First-principles data

formula & space group & system & theory & remark & result & measured \\
\hline
Be$_2$Mg$_2$OTe$_3$ & P-4m2 & - & r2SCAN & - & mean electron mass 0.33 electron masses & - \\
ordered In$_{0.2}$Ga$_{0.8}$As & I-4m2 & on the lattice of InGa4P5 & evGW@r2SCAN & - & calculated smallest direct gap 1.913 eV & In0.2Ga0.8As (alloy, F-43m): band gap = 1.13 eV (film, 300 K, direct, epitaxial single crystal on (100) GaAs, n = 1e17 to 1e18 cm-3, electroreflectance) \\
K$_2$Be$_2$PAs & P-6m2 & - & PBEsol & - & mean electron mass 0.42 electron masses & - \\
PdCo$_8$ & I4/mmm & +2% biaxial strain in the (001) plane & HSEsol & doubtful: the cells may be in different spin or electronic states, so their differences needn't come from the stated change & net moment 1.79 μB per atom & - \\
ZrGaAl & Pmma & - & r2SCAN+SOC & - & volume 17.9 Å³ per atom & - \\
2H-WS2 & P63/mmc & - & rev-vdW-DF2 & without LO-TO splitting & top optical phonon 430 cm⁻¹ & highest zone-centre phonon = 438.3 cm⁻¹ (powder, 300 K, infrared reflectance) \\
ordered In$_{0.8}$Ga$_{0.2}$As & Imm2 & -3% uniaxial strain along [100] & PBEsol & - & energy relative to the unstrained cell 6.205 meV/atom; uniaxial stress, positive in tension -2.480 GPa & - \\
dehydroxylated pyrophyllite (Al$_2$Si$_4$O$_{11}$) & P-1 & - & HSE06+D3(BJ) & - & volume 12.7 Å³ per atom & volume = 13.02 Å³/atom (diffraction) \\
RhPtZnSn & Pmmm & - & PBEsol & without LO-TO splitting & top optical phonon 210 cm⁻¹ & - \\
wurtzite BeSe & P63mc & +4.5% shear strain between [1-100] and [11-20] & r2SCAN & - & energy relative to the unstrained cell 6.175 meV/atom; shear stress 2.544 GPa & - \\
monoclinic ordered MgS0.25Se0.25Te0.5 & Cm & - & HSEsol & doubtful & hole mass (harmonic mean over directions) 0.441 m_e & - \\
Rb$_2$PtO$_2$ & Immm & - & HSE06 & - & calculated band gap 3.16 eV & - \\